Computed values

formula & space group & system & functional & V/N [A^3/atom] & experiment \\
\hline
Ba2As & I4/mmm & - & r2SCAN+SOC & 38.1 & volume 38.07 Å³/atom (diffraction) \\
cubic boron monoarsenide & - & under uniaxial strain of +2% in the [001] direction & PET-OMAD-S+D3(BJ) (machine-learned potential) & 13.4 & unstrained BAs (F-43m): volume 13.63 Å³/atom (diffraction) \\